Computed values

orthorhombic Ba4 Co1 O8 Ta1 (Cmmm)
functional: r²SCAN+U
ΔEf: -2.89 eV atom⁻¹

hexagonal As1 Li1 Zn1 (P63mc)
functional: r²SCAN+rVV10
mass per unit volume: 4.98 g/cc
formation energy ΔEcp relative to the most competing phases: 29 meV/atom
E_coh per atom: 2.71 eV atom⁻¹
observed: As1 Li1 Zn1 (zincblende, F-43m): density = 4.58 g/cm³

spinel ZnGa2O4 (Fd-3m)
functional: GGA-PBE
modulus of elasticity in shear: 77.7 GPa
E: 202 GPa
observed: Young's modulus = 227 GPa (polycrystal)

orthorhombic Fe1 Na1 O3 (Fddd)
functional: r²SCAN+U
net magnetic moment μ: 0.00 μB per atom

orthorhombic ordered W0.5Mo0.5O3 (Pca21)
functional: r²SCAN+U
ΔEf: -2.05 eV atom⁻¹

SrNiO2 (Cmcm), element: Ni
functional: PBEsol+U+V (U and V by linear response)
PBEsol+U+V max. site moment: 0.00 Bohr magnetons

rhombohedral Fe2 Mn1 O6 Tc1 (R32)
functional: r²SCAN+U
net magnetic moment μ: 0.00 μB per atom

rhombohedral Ca1 Se2 Sn1 (R-3m)
functional: a fit to the RPA's screening (on r²SCAN's bands)
range-separation parameter μ: 1.20 Å⁻¹

antifluorite Na2O
functional: r²SCAN
calculated minimum vertical gap between the valence and conduction bands: 2.62 eV

rhombohedral B6 Se1 (R-3m)
functional: r²SCAN+rVV10
ΔEf: -0.10 eV atom⁻¹

tetragonal Cs4 Pd2 Sn9 (P4)
functional: GGA-PBE
cell volume per atom: 41.2 Å^3/atom

monoclinic N2 S3 Sc4 (C2/m), compare: mixture
functional: RPBE against the same mixture
E_RPBE(compound) − E_RPBE(competing-phase mixture): 31 meV/atom

Ba2MnFeO6 (R-3m)
functional: r²SCAN
net magnetic moment μ: 0.00 μB per atom

monoclinic F7 Li1 Mg1 V1 (C2)
functional: r²SCAN+U
mass per unit volume: 2.94 g/cc
formation energy ΔEcp relative to the most competing phases: 39 meV/atom

BaCu2Ge2 (I4/mmm), no spin
functional: r²SCAN
ΔEf: -0.34 eV atom⁻¹

rhombohedral Bi2 Ge1 Te4 (R-3m)
functional: r²SCAN+rVV10
cell volume per atom: 32.5 Å^3/atom
observed: volume = 29.61 Å³/atom (diffraction)

orthorhombic Ba1 Rb4 S3 (Imm2), spin-restricted
functional: r²SCAN
mass per unit volume: 2.83 g/cc
E_coh per atom: 3.17 eV atom⁻¹

rhombohedral Cs2 Cu3 O4 (R-3m)
functional: r²SCAN
remark: the magnetic order is undecided
net magnetic moment μ: 0.33 μB per atom

monoclinic I7 Mo1 Zr1 (C2/m)
functional: r²SCAN+rVV10
ΔEf: -0.74 eV atom⁻¹

monoclinic F1 O1 V1 (P21/c)
functional: GGA-PBE
bulk modulus K: 143 GPa

monoclinic Mn5 N1 Na5 P4 (C2/m), transition: Néel
functional: r²SCAN linear response
mean-field Néel temperature T_N from linear-response theory: 1504 K
Curie-Weiss temperature from linear response: -3155 K
magnon bandwidth from linear-response theory: 185 meV

monoclinic Na1 O5 V4 (Cm)
functional: r²SCAN+U
ΔEf: -2.17 eV atom⁻¹

rhombohedral F6 Na2 Ni1 Pd1 (R3)
functional: r²SCAN+U
cell volume per atom: 12.7 Å^3/atom

Mg2IrPt2Al (P4mm)
functional: r²SCAN
bulk modulus K: 160 GPa

cubic P2 Rh1 (Pa-3)
functional: GGA-PBE
mass per unit volume: 5.92 g/cc
formation energy ΔEcp relative to the most competing phases: 154 meV/atom
E_coh per atom: 4.76 eV atom⁻¹
DOS at EF: 0.65 per eV per atom
observed: P2 Rh1 (arsenopyrite, P21/c): density = 6.12 g/cm³ (298 K)

cubic Fe1 H3 Tb1 (Pm-3m), spin-restricted
functional: GGA-PBE
modulus of elasticity in shear: 45 GPa
E: 120 GPa

Cu2Te (Fm-3m)
functional: r²SCAN
bulk modulus K: 78 GPa

alpha-VIr (Cmmm)
functional: GGA-PBE
modulus of elasticity in shear: 117.2 GPa
E: 308 GPa

NaLi4F5 (C2/m)
functional: HSE
calculated minimum vertical gap between the valence and conduction bands: 10.49 eV

LiCrMo2O8 (P2), element: Li
functional: r²SCAN+U
energy relative to competing phases after complete removal of lithium: 81 meV/atom

tetragonal B1 O4 Pa1 (I41/amd)
functional: r²SCAN
modulus of elasticity in shear: 83 GPa
E: 221 GPa

cubic B1 Rh6 Ta2 (Fm-3m)
functional: r²SCAN
net magnetic moment μ: 0.00 μB per atom